First-principles data

We ran HISS on WCoAl5 [P4/mmm] (remark: without LO-TO splitting) and found that its maximum zone-center phonon frequency (no LO-TO splitting) is 392 cm⁻¹.
When MgSi5 [P-6m2, No. 187] is calculated with HSE06 hybrid DFT (remark: without LO-TO splitting), the maximum zone-center phonon frequency (no LO-TO splitting) is 305 cm⁻¹.
We ran GFN1-xTB (tight binding) on Bi3AsSe6 [R3m] (+2% biaxial strain in the (0001) plane) (remark: without LO-TO splitting) and found that its maximum zone-center phonon frequency (no LO-TO splitting) is 235 cm⁻¹.
When CuHfInSe3 [Cmcm, No. 63] is calculated with DFT (PBEsol) (remark: without LO-TO splitting), the maximum zone-center phonon frequency (no LO-TO splitting) is 215 cm⁻¹.
When ordered Cs0.5Rb0.5KAuSb [Pm, No. 6] is calculated with DFT (PBEsol) (remark: without LO-TO splitting), the maximum zone-center phonon frequency (no LO-TO splitting) is 180 cm⁻¹.
We ran MACE-MPA-0 (machine-learned potential) on Al4N3P [P3m1, No. 156] (at 12 gigapascals) (remark: without LO-TO splitting) and found that its maximum zone-center phonon frequency (no LO-TO splitting) is 789 cm⁻¹.
We ran EAM (force field) on Au3Cu5 [Cmmm] (remark: without LO-TO splitting) and found that its maximum zone-center phonon frequency (no LO-TO splitting) is 225 cm⁻¹.
When As3B3GaSb [P3m1, No. 156] is calculated with SevenNet-0+D3(BJ) (machine-learned potential) (remark: without LO-TO splitting), the maximum zone-center phonon frequency (no LO-TO splitting) is 641 cm⁻¹.
When Ag2HgGeSe2Te2 [Fmm2] (-3% uniaxial strain along [100]) is calculated with PET-MAD-S 1.6 (machine-learned potential) (remark: without LO-TO splitting), the maximum zone-center phonon frequency (no LO-TO splitting) is 239 cm⁻¹.
We ran DFT (PBEsol) on GeO4Sr2 [Ama2, No. 40] (remark: without LO-TO splitting) and found that its maximum zone-center phonon frequency (no LO-TO splitting) is 723 cm⁻¹.
When Ca2LaNbO6 [R3, No. 146] (biaxially strained by +2% in the (0001) plane, cell otherwise fixed) is calculated with r2SCAN meta-GGA (remark: without LO-TO splitting), the maximum zone-center phonon frequency (no LO-TO splitting) is 701 cm⁻¹.
When beta-GaN (at 12 gigapascals) is calculated with PET-OMAD-S (machine-learned potential) (remark: without LO-TO splitting), the maximum zone-center phonon frequency (no LO-TO splitting) is 581 cm⁻¹. As measured, GaN (F-43m) at ambient pressure has a highest zone-centre phonon of 552 cm⁻¹.